Volume: calculated and measured

K2C6O4Br2·2H2O (P21/c): calculated: r2SCAN+rVV10 12.89 Å³/atom | lab: 13.57 Å³/atom (293 K, diffraction)
Dy2Pd2Pb (P4/mbm): calculated: PBE 22.75 Å³/atom; r2SCAN 22.15 Å³/atom | lab: 21.96 Å³/atom (diffraction)
TaVO5 (Pnma): calculated: r2SCAN 16.44 Å³/atom; HSE06 16.34 Å³/atom; PBEsol 16.52 Å³/atom | lab: 16.19 Å³/atom (diffraction)
Hg19As10Br18 (P-1): calculated: r2SCAN+rVV10 28.2 Å³/atom | lab: 27.90 Å³/atom (diffraction)